Computed values

| crystal | symmetry | system | functional | remark | result | measured |
|---|---|---|---|---|---|---|
| rhombohedral Al$_3$BAs$_4$ | R3m, rhombohedral | neutral missing arsenic atom (VAs) (site 4 of 4), 32-site supercell, all Δμ = 0 relative to the elemental phases | RPBE | doubtful: it includes the strain energy of another functional's geometry | formation energy 3.19 eV | - |
| rhombohedral WSSe | R3m, rhombohedral | sheet, N = 3 layers | HSE06@PBE | doubtful | electron affinity 4.82 eV | - |
| monoclinic SnCu$_2$S$_3$(010) surface | Cc, monoclinic | d$_{slab}$ = 17.2 Å | DFT-PBEsol | - | electron affinity 4.91 eV | - |
| thorite (ThSiO$_4$) | - | (110) face, d$_{slab}$ = 10.1 Å | DFT-r2SCAN | - | electron affinity 2.53 eV | - |
| gamma-TeO$_2$ | - | - | HSE06@PBE | - | calculated smallest direct gap 4.359 eV | TeO2 (alpha-TeO2 (paratellurite), P41212): smallest direct gap = 3.79 eV (powder, diffuse reflectance spectroscopy) |
| B2 ScAg | Pm-3m | (110) surface, 12.0 Å film | DFT-PBEsol | - | work function 3.66 eV | - |
| orthorhombic SnCd$_3$S$_4$ | Cmmm, orthorhombic | - | DFT-PBE | doubtful: the average over energy may be far from the value at the Fermi level itself, and can even change the other way | density of states within about 0.4 eV of the Fermi level 0.117 states/eV per atom | - |
| Ti2MnCo | P4/mmm | (110) surface, 4.2 Å film | DFT-PBEsol | doubtful | density of states within about 0.2 eV of the Fermi level 1.474 states/eV per atom | - |
| monoclinic ordered Zr$_{0.5}$Ti$_{0.5}$PtSi$_2$ | Pm, monoclinic | - | DFT-r2SCAN | - | lattice constant a 4.781 Å; lattice constant b 3.634 Å; lattice constant c 7.251 Å; β of the conventional cell 90.51 ° | - |
| Ta3As2P | Imm2 | (010) surface, 10.2 Å film | MACE-MPA-0 (machine-learned potential) | - | surface energy 2.29 J/m² | - |
| Pb3SSe2 | Immm | (001) surface, 6.4 Å film | DFT (LDA) | - | calculated band gap 0.00 eV | - |
| rhombohedral ordered GaP$_{0.5}$As$_{0.25}$Sb$_{0.25}$(11$\bar{2}$0) surface | R3m, rhombohedral | d$_{slab}$ = 10.0 Å | DFT-PBE | doubtful: it includes the strain energy of another functional's geometry | surface energy 0.47 J/m² | - |
| trigonal Sn$_3$Si$_8$Ge | P31m, trigonal | - | PET-OMat-S (machine-learned potential) | - | volume 24.3 Å³ per atom | - |
| monoclinic NiMnNa$_4$Cl$_8$ | P2/m, monoclinic | - | WC+U | - | magnetic moment 0.50 μB per atom | - |
| ZnSnO3 | C2/m | (100) surface, 12.6 Å film | HSE06@PBE | - | calculated smallest direct gap 2.239 eV | bulk ZnSnO3 (R-3): optical gap = 3.7 eV (at an unstated temperature, by optical absorption) |
| tetragonal Be$_2$CaGe$_2$ | P4/nmm, tetragonal | - | DFT (LDA) | - | density of states within about 0.4 eV of the Fermi level 0.140 states/eV per atom | - |